Simulation summary

HSE06 run on cubic rubidium lead fluoride finished: computed least direct gap = 3.96 eV
HSE06 run on Lu2CdSe4 (Fd-3m) finished: computed least direct gap = 1.51 eV
r²SCAN+U run on Ba2FeNbO6 (barium iron niobate) (Fm-3m, no. 225) finished: computed least direct gap = 2.48 eV
HSE06 run on K2LiTlCl6 (Fm-3m, no. 225) finished: computed least direct gap = 2.96 eV
HSE06 run on BaBi2O2F4 (I4/mmm, no. 139) finished: computed least direct gap = 4.43 eV
HSE06 run on Ce4BiO4Cl (Cmmm, no. 65) finished: computed least direct gap = 2.09 eV
r²SCAN+U run on Cs2MnF4 (Pnma) finished: computed least direct gap = 4.13 eV
HSE06 run on K2InAlS4 (I-4, no. 82) finished: computed least direct gap = 3.73 eV
HSE06 run on BiCuSe2 (P3m1) finished: computed least direct gap = 0.80 eV
HSE06 run on LuAlSe3 (Pnma, no. 62) finished: computed least direct gap = 2.76 eV
HSE06 run on KAgC2 (P4/mmm, no. 123) finished: computed least direct gap = 3.56 eV
HSE06 run on Sr2CuO2Br2 (I4/mmm, no. 139) finished: computed least direct gap = 3.36 eV
HSE06 run on FrLiMgI4 (I222) finished: computed least direct gap = 4.92 eV
HSE06 run on BaHfF6 (barium hexafluorohafnate) (Cmme, no. 67) finished: computed least direct gap = 9.49 eV, density = 5.92 g/cm³, energy above competing phases = -3 meV/atom
HSE06 run on As2S (C2/c, no. 15) finished: computed least direct gap = 1.78 eV
HSE06 run on Cs3TlF6 (R-3c, no. 167) finished: computed least direct gap = 5.78 eV
HSE06 run on NaAgAl2Te4 (I-4, no. 82) finished: computed least direct gap = 2.44 eV
HSE06 run on BaBe(BF4)F3 (R3m, no. 160) finished: computed least direct gap = 9.38 eV
HSEsol run on CsNaGa2Te4 (I422, no. 97) finished: computed least direct gap = 1.68 eV, density = 5.14 g/cm³
r²SCAN0 run on Li2GeO3 (lithium metagermanate) (C2/m, no. 12) finished: computed least direct gap = 8.25 eV, density = 4.56 g/cm³; vs observed: Li2GeO3 (Cmc21): optical gap = 6.0 eV, density = 3.53 g/cm³ (294 K)
r²SCANh run on ZnBe2N2 (P42/nmc, no. 137) finished: computed least direct gap = 4.12 eV, density = 4.43 g/cm³
HSE06 run on LuGaO3 (P63/mmc) finished: computed least direct gap = 4.56 eV
r²SCAN run on SrReF6 (Fm-3m) finished: computed least direct gap = 2.71 eV
HSE06 run on BaB2O4 (BBO) (C2/c, no. 15) finished: computed least direct gap = 6.53 eV
r²SCAN+rVV10 run on CrVO3 (R-3, no. 148) finished: computed least direct gap = 0.45 eV
HSE06 run on NaAl(CO3)(OH)2 (Imma) finished: computed least direct gap = 7.15 eV, density = 2.43 g/cm³, energy above competing phases = -15 meV/atom; vs observed: density = 2.46 g/cm³ (dawsonite, calculated from X-ray cell)
HSE06 run on ScCr(BO3)2 (R-3) finished: computed least direct gap = 4.79 eV
r²SCANh run on BaGe2S5 (P31m, no. 157) finished: computed least direct gap = 2.72 eV, density = 3.70 g/cm³, energy above competing phases = 48 meV/atom; vs observed: BaGe2S5 (cubic, Fd-3m): density = 3.55 g/cm³ (calculated from X-ray cell)
HSEsol run on CsAuTe (Pnma, no. 62) finished: computed least direct gap = 2.35 eV, density = 6.28 g/cm³, energy above competing phases = 19 meV/atom
HSE06 run on RbTlO2 (R-3m, no. 166) finished: computed least direct gap = 2.16 eV
GGA-PBE run on CuMnF6 (P-1, no. 2) finished: computed least direct gap = 0.31 eV
HSE06 run on Mg5Sb2Te2 (F-43m, no. 216) finished: computed least direct gap = 0.37 eV